Calculated properties

Crystal  Space group  Case  Theory  Remark  Result  measured
Li4ZrTiSi2O10  P4mm  +2.4% biaxial strain in the (001) plane  PBEsol  -  unit-cell edge length a 6.748 Å; lattice constant c 4.216 Å; mass per unit volume 3.312 g/cm³; mean nearest-neighbour distance 1.778 Å; minimum first-shell distance around Ti 1.708 Å; distance from titanium to the furthest atom in its first coordination sphere 1.708 Å  -
ordered Si0.5Ge0.5  R-3m, no. 166  +2% biaxial strain in the (0001) plane  MS2  -  volume per atom 22.1 Å3/atom  -
Ge7Si3  R3m  -0.5% biaxial strain in the (11-20) plane  Tersoff (force field)  -  strain energy per atom 0.636 meV/atom; half-trace of the in-plane stress tensor (compression negative) -0.944 GPa  -
GaYPSb  Pmm2, no. 25  -  PBEsol  without LO-TO splitting  highest optical phonon frequency at Γ 299 cm-1  -
In4TeSeS2  P3m1  -  HSE06@PBE  -  calculated smallest valence-to-conduction band gap at the same k-point 0.715 eV  -
ZnGeN2  P21/c, no. 14  +1% uniaxial strain along [100]  HSE06@PBE  -  calculated smallest valence-to-conduction band gap at the same k-point 2.751 eV  unstrained ZnGeN2 (orthorhombic, Pna21): band gap 3.3 eV
rutile HfO2  -  -  mBJ  -  hole effective mass mh* harmonically averaged over directions 2.342 m0  -
Ca4HfN4  P-1  -1% biaxial strain in the (100) plane  PBEsol  -  volume per atom 16.3 Å3/atom  -
SrBa2TeO6  R-3, no. 148  -  PBEsol  -  lowest ω_opt(Γ) (< 0 if imaginary) 38.32 cm-1; ε∞ (isotropic average) 3.964; long-wavelength refractive index n∞ averaged over polarisation directions 1.991; refractive index difference ne − no -0.018  -
C15 CaAl2  Fd-3m  at 2 GPa  LDA  -  calculated VBM–CBM gap 0.00 eV  -
ordered W0.5Mo0.5O3  P4/n, no. 85  +2.4% biaxial strain in the (001) plane, other dimensions held  PET-MAD-S 1.6 (machine-learned potential)  -  strain energy per atom 7.399 meV/atom; half-trace of the in-plane stress tensor (compression negative) 3.037 GPa  -
TiZrBa2O6  P4mm, no. 99  -  PBEsol  -  unit-cell edge length a 5.730 Å; lattice constant c 4.168 Å; mass per unit volume 6.185 g/cm³; mean nearest-neighbour distance 2.130 Å; minimum first-shell distance around Ti 1.804 Å; distance from titanium to the furthest atom in its first coordination sphere 1.971 Å  -
Pt2Ru3  P-3m1, no. 164  -  PBEsol  -  density of states within about 0.2 eV of the Fermi energy 1.413 states/eV per atom  -
Rb2Co3S4  Fmmm  -  WC  -  formation energy -0.78 eV atom⁻¹  -
Sn3Zn2O8  P63mc, no. 186  -3% biaxial strain in the (0001) plane, other dimensions held  HSE06@PBE  -  calculated VBM–CBM gap 3.67 eV  -
CaCu5-type Pt5Nd  -  +1% uniaxial strain along [0001]  SevenNet-l3i5 (machine-learned potential)  -  strain energy per atom 1.399 meV/atom; uniaxial tensile stress (negative in compression) 2.374 GPa  -
Sn2HgMg2S5  I4/mmm, no. 139  on the lattice of Mg2PbSn2S5  SCAN  -  density of states within about 0.2 eV of the Fermi energy 0.191 states/eV per atom  -
LaOF  F-43m  -  BLYP  -  calculated VBM–CBM gap 4.65 eV  -
NbBiN2Cl2  Cmmm, no. 65  -  RPBE  doubtful: the k-mesh, or the interpolation on it, may be too coarse  density of states within about 0.2 eV of the Fermi energy 0.213 states/eV per atom  -
SnSe  P63mc, no. 186  -  LDA  -  formation energy -0.21 eV atom⁻¹  SnSe (Pnma): formation enthalpy -88.7 kJ/mol (298.15 K)
W2Mo  Fmmm  +1.5% uniaxial strain along [100]  PBE  -  calculated VBM–CBM gap 0.00 eV  -
Ca2Ge  Pnma, no. 62  -1% biaxial strain in the (001) plane  HSE06@PBE  -  calculated smallest valence-to-conduction band gap at the same k-point 0.796 eV  -
CeO2  I41/amd, no. 141  -  PBEsol  -  volume per atom 17.7 Å3/atom  CeO2 (Fm-3m): volume 13.19 Å³/atom (295 K, diffraction)
In3PAs2  P3m1, no. 156  -  PBEsol  -  K0 59 GPa  -
α-quartz SiO2  -  -  non-SCC DFTB (tight binding)  -  volume per atom 12.3 Å3/atom  volume 12.56 Å³/atom (diffraction)
wurtzite InSb  P63mc, no. 186  -  PET-OMAD-S (machine-learned potential)  -  C44 17.17 GPa; Poisson's ratio νH in the Hill approximation 0.314; Vickers hardness HV from an empirical formula 2.899 GPa; vL (polycrystal) 3.533 km s⁻¹; transverse elastic wave velocity in the polycrystal 1.839 km s⁻¹; θD from elastic constants 188.0 K  InSb (F-43m): Poisson's ratio 0.298 (isotropic average of measured elastic constants), microindentation hardness 225 kgf/mm², longitudinal speed of sound 3.8 km/s, transverse speed of sound 1.91 km/s (293 K); InSb (zincblende, F-43m): Debye temperature 202.5 K (from elastic constants, referred to 0 K)
B2 AlRu  Pm-3m, no. 221  -  PBEsol  -  volume per atom 13.3 Å3/atom  volume 13.39 Å³/atom (diffraction)
B2 MgLa  -  -  AM05  -  density of states within about 0.2 eV of the Fermi energy 1.052 states/eV per atom; average electron speed at the Fermi level 3.423 10⁵ m/s  -
AlCr3N  Pm-3m, no. 221  -  LDA  -  K0 279 GPa  -
AlW3C2  P63/mmc, no. 194  -  PET-OMat-S (machine-learned potential)  -  formation energy 0.07 eV atom⁻¹  -
MoWSeSTe2  P3m1, no. 156  +3% biaxial strain in the (0001) plane  rev-vdW-DF2  -  volume per atom 23.0 Å3/atom  -
Hf3GeO8  Cmmm, no. 65  -  PBE  doubtful: it includes the strain energy of another functional's geometry  formation energy -3.02 eV atom⁻¹  -